## AgNbO3 (R3c)
MACE-MPA-0 (machine-learned potential) results
energy relative to the Pm-3m structure: -35.33 meV/atom

## SnGeSeTe (Pmm2, orthorhombic), +1.5% biaxial strain in the (001) plane, other dimensions held
PBE results
energy relative to the unstrained cell: 4.000 meV/atom
mean in-plane stress, positive in tension: 1.427 GPa

## InGaAl2P4 (P3m1, trigonal), +3% biaxial strain in the (0001) plane
PBEsol results
energy relative to the unstrained cell: 19.67 meV/atom
mean in-plane stress, positive in tension: 4.715 GPa

## Co7Pd3 (P3m1, trigonal)
PBEsol results
net magnetic moment: 1.32 μB/atom

## Cd2HgZn2S5 (Cm, monoclinic)
PBE results
hole mass (harmonic mean over directions): 0.273 m_e

## SrAl2PbO6 (R32, rhombohedral), at 12 GPa
PBEsol results
remark: doubtful: the gap is so narrow that the bands may be crossed or inverted
computed band gap: 0.09 eV

## CaSnGe2 (P4/mmm, tetragonal)
PET-OMAD-S (machine-learned potential) results
bulk modulus: 57 GPa

## gamma-HMnO2 (P21/c)
PBEsol results
net magnetic moment: 0.00 μB/atom

## ScBiMn2O6 (R3, rhombohedral), +1.2% uniaxial strain along [0001]
PBE results
net magnetic moment: 0.80 μB/atom

## MoGa4 (Immm, orthorhombic)
PBEsol results
formation energy: 0.06 eV/atom

## NbMoSe4 (Cm, monoclinic), +1.5% uniaxial strain along [100]
LDA results
computed band gap: 0.00 eV

## anatase-type ZrO2, +3% biaxial strain in the (001) plane
PBE results
computed band gap: 3.56 eV
lab value: unstrained ZrO2 (phase not stated): band gap 5.8 eV

## Li3N (P6/mmm, hexagonal), +3% biaxial strain in the (10-10) plane, other dimensions held
PBEsol results
remark: without LO-TO splitting
highest zone-center phonon frequency: 609 cm-1

## MgAl2O4 spinel (Fd-3m), at 10 GPa
PBE results
computed band gap: 5.83 eV

## TiZrO4 (Cmmm, orthorhombic)
MACE-MPA-0+D3(BJ) (machine-learned potential) results
formation energy: -3.33 eV/atom
lab value: TiZrO4 (alloy, Pbcn): formation enthalpy -2024 kJ/mol (298.15 K, oxide-melt solution calorimetry)

## CdPbSbCl (P3m1, trigonal)
LDA results
remark: doubtful: it includes the strain energy of another functional's geometry
formation energy: -0.09 eV/atom